DFT results

vdW-DF2 predicts that In5N4P [No. 119] has a volume of 19.1 Å^3/atom.
PBEsol+DMFT gives La4CoBi2 [No. 65] a calculated electronic band gap of 0.00 eV.
In experiments on unstrained C6H6 (P21/c), the volume is 9.30 Å³/atom (298 K, diffraction). HSE06+D3 gives monoclinic benzene (C6H6) (under biaxial strain of -3% in the (001) plane) a volume of 9.3 Å^3/atom.
HSE06 gives CuFeBi [No. 129] (+1.6% axial strain along [001] at fixed cross-section) a magnetization M of 0.93 μB per atom.
PET-OMAD-S (machine-learned potential) predicts that HfZrCu2Ga2 [P-6m2] (P-6m2 order with 25% unlike pairs) has a volume of 16.0 Å^3/atom.
BEEF-vdW gives RhCo4Ga5 [No. 123] (+1% axial strain along [001] at fixed cross-section) a magnetization M of 0.08 μB per atom.
AM05 gives Ba3Pb2Ge2 [No. 71] a N(E) within ~0.2 eV of E_F of 0.630 states/eV per atom.
PBEsol predicts that Mo7Ni [No. 10] has a theoretical density of 10.26 g/cc, an average nearest-neighbor distance of 2.647 angstrom, an a-axis lattice constant of 2.656 angstrom, a b of 8.739 angstrom, a length of lattice vector c of 5.179 angstrom and an angle between the a and c axes of the conventional cell of 100.3 °.
In the lab, PbO2 (P42/mnm) shows a volume of 13.88 Å³/atom (diffraction). r2SCAN predicts that PbO2 [No. 62] has a volume of 13.4 Å^3/atom.
MACE-MPA-0 (machine-learned potential) gives Cu2CdGeTe4 [No. 42] a volume of 29.9 Å^3/atom.
MACE-MPA-0 (machine-learned potential) predicts that CdHfO3 [No. 148] has a Voigt–Reuss–Hill shear modulus of 41.14 GPa, a modulus of elasticity (Hill average) of 112.0 GPa, an elastic stiffness c11 of 242.9 GPa, an elastic stiffness c12 of 128.0 GPa, an elastic stiffness c13 of 81.56 GPa and an elastic stiffness c33 of 175.4 GPa.
PBEsol predicts that TaCo2Al [Fm-3m] (-0.5% biaxial strain in the (001) plane) has a theoretical density of 10.59 g/cc, an average nearest-neighbor distance of 2.551 angstrom, a shortest Co–neighbor distance in the first coordination shell of 2.551 angstrom, a longest Co–X distance (X = first-shell neighbor) of 2.551 angstrom and a lattice strain perpendicular to the (001) planes of 0.527 %.
PBEsol+SOC predicts that PbFCl-type GdOCl has a maximum spin magnetic moment on a single atom of 6.739 Bohr magnetons and a maximum absolute site-resolved orbital moment m_orb of 0.020 Bohr magnetons.
GAM gives FrAg2CuS2 [No. 12] an effective mass of electrons of 0.52 m_e.
PBEsol gives GaTaO4 [No. 44] a longitudinal wave speed c_L in a polycrystal of 6.407 km/s, a polycrystalline shear wave velocity of 3.278 km/s and an elastic Debye temperature θ_D of 492.9 K.
r2SCAN predicts that KBa2BiO5 [No. 71] (under biaxial strain of -1% in the (010) plane) has a strain energy of 2.037 meV per atom and a mean biaxial stress (tension positive) of -1.752 GPa.
r2SCAN predicts that Ca2NiN2 [No. 12] (-0.5% [010] uniaxial strain) has a longest Ni–X distance (X = first-shell neighbor) of 1.896 angstrom.
In experiments on ZnO2 (Pa-3), the band gap is 4.5 eV (nanostructure, optical measurement). HSE06 gives ZnO2 [Pa-3] a calculated electronic band gap of 4.39 eV.
r²SCAN+rVV10 predicts that LiHgSeH [No. 166] has an effective mass of electrons of 0.15 m_e.
PBEsol gives TiMo5Ge2 [No. 115] a N(E) within ~0.2 eV of E_F of 0.465 states/eV per atom.
MACE-MPA-0 (machine-learned potential) gives MgGaF5 [No. 15] ((100)-plane biaxial strain: -3.6%, cell clamped out of plane) a strain energy of 19.53 meV per atom and a mean biaxial stress (tension positive) of -7.764 GPa.
rVV10 gives Rh5Co [No. 164] a magnetization M of 0.34 μB per atom.
When Pd (Fm-3m) is measured, the density is 12.02 g/cm³ (wrought metal) and a = 3.89 Å (cubic). r2SCAN gives Pd [Fm-3m] a theoretical density of 11.79 g/cc, an average nearest-neighbor distance of 2.767 angstrom, an a-axis lattice constant of 3.914 angstrom and a minimum pair distance r_min around Pd sites of 2.767 angstrom.
PBEsol+DMFT gives Nd2CuO4 [No. 139] (under 3 GPa pressure) a maximum long-time d-shell magnetic moment in the paramagnetic phase of 0.174 Bohr magnetons, a maximum short-time (τ = 0) d-shell moment of 0.766 Bohr magnetons and a mass enhancement m*/m of 1.690.